Calculated properties

1. Tb2Ge2O7 in P1: r2SCAN+rVV10 shear modulus μ 46 GPa, Young's modulus of elasticity 123 GPa
2. V2MgO6 in C2/c: r2SCAN+U formation energy -2.55 eV/atom [lab value: V2MgO6 (C2/m): formation enthalpy -2200 kJ/mol (298 K, Kubaschewski's thermochemical tables)]
3. AlCd2CuTe4 in I-4: HSE06 hybrid DFT calculated band gap E_g 1.79 eV
4. SrV5As4O17 in P4: r2SCAN+U calculated direct band gap 2.62 eV
5. In16TlSe7S16 in Pmm2, without spin polarization: HSEsol volume per atom 30.0 Å³ per atom
6. YAgCs2F6 in Fm-3m: HSE06 hybrid DFT calculated band gap E_g 5.29 eV
7. Zr11VO24 in P1: r2SCAN+U (remark: the magnetic order is undecided) site magnetic moment (max.) 0.76 μ_B, volume magnetization μ_0M 0.03 T, FM stabilisation energy against the most favourable competing order 0.0 meV per magnetic atom
8. SrBaGe (100) surface in Pnma: r2SCAN meta-GGA (remark: on (100), with the saddle 0.03 eV below the gas) dissociative adsorption barrier of gas-phase NH3 (r2SCAN) 0.00 eV